{"formula": "Al1 Au2 Cr1 O4", "sg": "P-3m1", "xc": "r²SCAN+U", "ΔHf [eV/atom]": -1.9}
{"formula": "Cu3 Nb2 Zr2", "sg": "P6/mmm", "xc": "DFT-PBEsol", "ΔHf [eV/atom]": -0.1}
{"formula": "F6 V1 Zr1", "sg": "Fm-3m", "xc": "DFT-r2SCAN", "computed minimum direct band gap [eV]": 1.90}
{"formula": "Bi2 I1 La1 O4", "sg": "P4/mmm", "xc": "HSE06+D3", "atomic volume [Å^3/atom]": 19, "measured": "volume = 19.32 Å³/atom (diffraction)"}
{"formula": "Mn8Co3Ni3Pt2", "sg": "Pm-3m", "xc": "DFT-r2SCAN", "atomic volume [Å^3/atom]": 13}
{"formula": "Li11Mg2N5", "sg": "R3m", "xc": "DFT-r2SCAN", "net magnetic moment μ [μ_B/atom]": 0.0}
{"formula": "Ag1 Cu1 I2", "sg": "P-4m2", "xc": "DFT-HSE06", "computed electronic band gap [eV]": 2.4}
{"formula": "Cr1 O5 V1", "sg": "P4/n", "xc": "r²SCAN+U", "ΔHf [eV/atom]": -2.0}